In the lab, GeTe (R3m) shows an optical gap of 0.5 eV. Calculations on alpha-GeTe (space group R3m, rhombohedral) with B3PW91 yield a calculated band gap of 1.22 eV.

Calculations on HfZrTiN3 (space group I4mm, tetragonal) with PET-OMAD-S (machine-learned potential) yield an energy of formation of -1.93 eV per atom.

Experiment gives SiO2 (phase not stated) a band gap of 9.0 eV (300 K). With PBE0@PBE, we obtain for alpha-cristobalite SiO2 (space group P41212) a calculated band gap of 8.17 eV.

With PET-OMat-S (machine-learned potential), we obtain for ScAuGa (space group P6_3mc, hexagonal) (remark: without LO-TO splitting) a top optical phonon of 242 cm⁻¹.

With GGA-PBEsol, we obtain for ordered Sn0.125Si0.875 (space group P-43m, cubic) a volume of 21.6 Å³ per atom.

With RPBE+D3+SOC, we obtain for NaCl-type MgSe (-1.5% uniaxial strain along [110]) a volume of 20.3 Å³ per atom.

Experimentally, Rh (Fm-3m) at ambient pressure has a Young's modulus of 386 GPa (293 K, 99% purity) and a C11 of 413 GPa (single crystal). Experimentally, Rh (fcc, Fm-3m) at ambient pressure has a shear modulus of 147 GPa and a C12 of 194 GPa (300 K). With GGA-PBEsol, we obtain for fcc Rh (at 10 GPa) a density of states within about 0.2 eV of the Fermi level of 1.204 states/eV per atom, a mean Fermi velocity of 6.451 10⁵ m/s, a shear modulus (Hill average) of 195.0 GPa, a Young's modulus (Hill average) of 492.7 GPa, an elastic constant C11 of 539.4 GPa and an elastic constant C12 of 251.6 GPa.

Calculations on HfAu2Sn (space group Fm-3m, cubic) with r²SCAN yield a volume of 19.7 Å³ per atom.

Calculations on YRu2Si2 (space group I4/mmm) with r²SCAN yield a density of states within about 0.2 eV of the Fermi level of 0.446 states/eV per atom, a Drude plasma energy (mean over directions) of 4.679 eV, a Drude plasma energy (in the basal plane) of 4.209 eV, a Drude plasma energy (along c) of 5.501 eV, a resistivity times mean free path, ρλ (mean over directions) of 13.50 10⁻¹⁶ Ω m² and a resistivity times mean free path, ρλ (in the basal plane) of 16.37 10⁻¹⁶ Ω m².

In experiments on BaTiO3 (P4mm), the smallest direct gap is 3.05 eV (298 K, optical absorption). With GW (G0W0 from LDA), we obtain for rhombohedral BaTiO3 a calculated smallest direct gap of 4.168 eV.

In experiments on CsCl (Fm-3m), the volume is 43.24 Å³/atom (diffraction). Calculations on rock-salt CsCl (space group Fm-3m) with GGA-PBEsol yield a volume of 41.0 Å³ per atom.

With GGA-PBEsol, we obtain for antifluorite K2Se (space group Fm-3m) (at 2 GPa) a lowest optical phonon at the zone centre (negative if imaginary) of 138.4 cm⁻¹, a mean lattice thermal conductivity at 300 K of 4.756 W/(m K) and a mean lattice thermal conductivity at 300 K with a single isotope of each element of 4.821 W/(m K).

With BLYP, we obtain for NaTl-type LiGa a calculated band gap of 0.00 eV.

With r²SCAN, we obtain for BaHgO2 (space group R-3m, rhombohedral) (-1.5% biaxial strain in the (0001) plane, other dimensions held) a calculated band gap of 2.77 eV.

Calculations on AlB2-type MgB2 (space group P6/mmm) (at 20 GPa) with WC yield a density of states within about 0.2 eV of the Fermi level of 0.222 states/eV per atom and a mean Fermi velocity of 8.713 10⁵ m/s.

Calculations on ordered InP0.5As0.5 (space group P-4m2, tetragonal) with GGA-PBEsol yield a shear modulus (Hill average) of 28.52 GPa, a Young's modulus (Hill average) of 73.90 GPa, an elastic constant C11 of 104.7 GPa, an elastic constant C12 of 29.24 GPa, an elastic constant C13 of 47.59 GPa and an elastic constant C33 of 83.91 GPa.